Calculated properties

formula & space group & system & method & remark & result & measured \\
\hline
trigonal Pd$_3$Ag$_2$Au$_4$ & P31m, trigonal & - & r²SCAN & - & ρ 14.75 g/cm³; signed distance to the hull of all other phases (positive above) 39 meV atom⁻¹; cohesive energy 3.59 eV/atom; N(E$_F$) 0.38 per eV per atom & - \\
orthorhombic AgBi$_5$Nb$_4$O$_{18}$ & Pmc2$_1$, orthorhombic & - & HSE06 & - & ΔH$_f$ -1.92 eV/atom & - \\
monoclinic Ti$_5$O$_9$ & Cm, monoclinic & - & r²SCAN & - & volume per atom 11.3 A^3/atom & Ti5O9 (P-1): volume = 10.61 Å³/atom (diffraction) \\
trigonal CaSnTeO$_6$ & P312, trigonal & - & r2SCAN+rVV10 & - & ΔH$_f$ -2.01 eV/atom & - \\
GaAl4Cr2V5O18 & P-1 & (01-3) surface & r²SCAN & - & γ$_{surf}$ 1.61 J m-2 & - \\
hexagonal YRh$_5$ & P6/mmm, hexagonal & (21$\bar{3}$0) surface plane & r²SCAN & - & γ$_{surf}$ 2.04 J m-2 & - \\
delafossite AgScO$_2$ & - & - & HSE06 & - & calculated minimum direct energy gap 4.16 eV & - \\
hexagonal tungsten tetraboride & P6$_3$/mmc, hexagonal & (10$\bar{1}$1) surface plane & r²SCAN & - & work function Φ 5.11 eV & - \\
monoclinic Mg$_{18}$Cd$_5$SnTe$_{24}$ & P2, monoclinic & (30$\bar{1}$) surface plane & r²SCAN & - & γ$_{surf}$ 0.33 J m-2 & - \\
Ba2NiGe2 & Cmmm & (310) surface, no spin & r²SCAN & - & γ$_{surf}$ 0.66 J m-2 & - \\
Ca4Ir7As6 & Im-3m & (111) surface & r²SCAN & on (111), next to Ir & CH$_4$ dissociation barrier starting from the gas-phase molecule at the r2SCAN level 0.71 eV; ΔE‡_diss(CH$_4$*, r²SCAN) 0.91 eV; E$_{TS}$ for CH$_4$ dissociation in r2SCAN 0.71 eV & - \\
CuIn & Pnma & - & r²SCAN & - & ρ 8.37 g/cm³; signed distance to the hull of all other phases (positive above) 94 meV atom⁻¹; cohesive energy 3.11 eV/atom; N(E$_F$) 0.27 per eV per atom & - \\
orthorhombic Ti$_2$Os$_3$Si & Immm, orthorhombic & - & r²SCAN & - & shear modulus G 157 GPa; elastic modulus 398 GPa & - \\
orthorhombic SrCaZr$_{10}$Bi$_2$N$_5$ & Cmcm, orthorhombic & helium interstitial & r²SCAN & - & single-atom helium binding energy in the host -0.88 eV; ΔV on adding one He atom 8.8 Å3; change in total magnetization of the cell upon insertion of one He atom 0.00 Bohr magnetons & - \\
trigonal Li$_2$Sc$_2$Hf$_5$N$_8$ & P$\bar{3}$m1, trigonal & face: (0 1 5) & r²SCAN & - & Wulff-averaged surface energy 0.78 J m-2; Wulff area fraction of the main facet family 65 %; equilibrium crystal shape (ECS) flatness 4.29; particle elongation (Gibbs–Wulff construction) 1; sphericity of the equilibrium crystal shape 0.62; 5 nm particle formation energy -1.730 eV/atom & - \\
orthorhombic Si$_2$Te & Cmcm, orthorhombic & - & r2SCAN+D4 & - & ΔH$_f$ 0.00 eV/atom & - \\
hexagonal KTaWMoSe$_6$ & P$\bar{6}$, hexagonal & no spin & r2SCAN+rVV10 & - & ρ 6.46 g/cm³; cohesive energy 4.88 eV/atom & - \\
monoclinic Na$_2$CdGeO$_4$ & Pc, monoclinic & - & r²SCAN & - & shear modulus G 23 GPa; elastic modulus 63 GPa & - \\
triclinic MoHg$_7$As$_6$P$_6$O & P1, triclinic & - & r2SCAN+rVV10 & - & ρ 7.24 g/cm³; signed distance to the hull of all other phases (positive above) 298 meV atom⁻¹; cohesive energy 2.50 eV/atom & - \\
rhombohedral Zr$_2$Nb$_2$C$_3$As & R$\bar{3}$m, rhombohedral & - & r²SCAN & - & ΔH$_f$ -0.88 eV/atom & - \\
triclinic MnZn$_{15}$Ge$_{16}$As$_{24}$P$_8$ & P1, triclinic & - & r²SCAN & - & shear modulus G 45 GPa; elastic modulus 112 GPa & - \\
orthorhombic Li$_2$Ca$_4$SiTe$_3$ & Pmmn, orthorhombic & - & r²SCAN & - & volume per atom 27.4 A^3/atom & - \\
Ruddlesden-Popper Sr$_3$Fe$_2$O$_6$ & I4/mmm, tetragonal & - & r²SCAN & - & shear modulus G 61 GPa; elastic modulus 155 GPa & - \\
trigonal CsPaSb$_2$ & P$\bar{3}$m1, trigonal & - & r2SCAN+rVV10 & - & bulk modulus B 32 GPa & - \\
ScInI6 & P-31m & - & HSE06 & - & calculated minimum direct energy gap 2.38 eV; calculated band-gap energy (incl. SOC) 2.01 eV & - \\
orthorhombic Ga$_2$TiO$_5$ & Pnma, orthorhombic & - & HSE06 & - & calculated minimum direct energy gap 3.04 eV & - \\
tetragonal BaLa$_2$Sc$_2$Si$_2$S & P4/mmm, tetragonal & - & r²SCAN & - & ρ 4.42 g/cm³; cohesive energy 4.85 eV/atom; N(E$_F$) 0.849 per eV per atom & - \\
trigonal Pt$_6$Cu$_2$Zn & P$\bar{3}$1m, trigonal & - & r²SCAN & - & net spin moment 0.00 μB/atom & - \\
triclinic V$_5$O$_9$ & P$\bar{1}$, triclinic & - & r²SCAN & - & ΔH$_f$ -2.57 eV/atom & formation enthalpy = -2.512 eV/atom (powder, 298.15 K, combustion calorimetry) \\
trigonal Mg$_{10}$Zn$_{10}$W$_6$ON$_{24}$Te & P3, trigonal & - & r²SCAN & - & bulk modulus B 137 GPa & - \\
Mo3Sb & Pm-3n & (100) surface & PBEsol & - & work function Φ 4.23 eV & - \\
Y3HfN4 & R-3m & (01-18) surface & r²SCAN & - & γ$_{surf}$ 1.23 J m-2 & - \\